First-principles data

Compound  Space group  Case  Theory  Remark  Result  experiment
In₃GaSb₄  I4̄2m  -  MACE-MPA-0 (machine-learned potential)  -  bulk modulus B 43 GPa  -
HfTiSe₄  C2/m  in the unit cell of HfSnSe₄  DFT-r2SCAN  -  calculated direct band gap 0.290 eV  -
Be₂SSe  P4̄m2  ε_[110] = -0.8%, uniaxial  CHGNet 0.3.0 (machine-learned potential)  -  E_strained − E_unstrained 0.158 meV atom⁻¹; uniaxial stress (+ tensile, − compressive) -0.392 GPa  -
CsRbKIrBr6  F-43m  -  PET-OMAD-S (machine-learned potential)  -  enthalpy of formation -1.3 eV atom⁻¹  -
BeZnTe2  Pmn21  -  SG4  -  enthalpy of formation -0.3 eV atom⁻¹  -
WVSi2  P-6m2  -  SCAN  -  enthalpy of formation -0.1 eV atom⁻¹  -
NiAu₃  P4/mmm  -  DFT-r2SCAN  -  calculated E_g 0.0 eV  -
AlN  P4₂/mnm  +2% equibiaxial strain in (110)  DFT-PBEsol  -  calculated E_g 3.5 eV  unstrained AlN (wurtzite, P63mc): band gap 6.3 eV (298 K)
alpha-cristobalite-like CO2  P41212  -  PET-OMAD-S (machine-learned potential)  -  volume per atom 8 Å3/atom  CO2 (Pa-3): volume 14.82 Å³/atom (150 K, diffraction)
Li₃AgTe  P6₃/m  -  revTPSS  -  density of electronic states g(E) within roughly 0.2 eV on either side of the Fermi level 0.294 states/eV per atom  -
Ge₂Al₃GaO₈  P1  -  DFT-HSE06  doubtful: it includes the strain energy of another functional's geometry  E_mix (ref. GeGa₂O₄ and GeAl₂O₄, both Ama2) 1.392 meV atom⁻¹  -
Na₂PbSnCl₆  R3  -  r2SCAN+rVV10+SOC  -  volume per atom 28 Å3/atom  -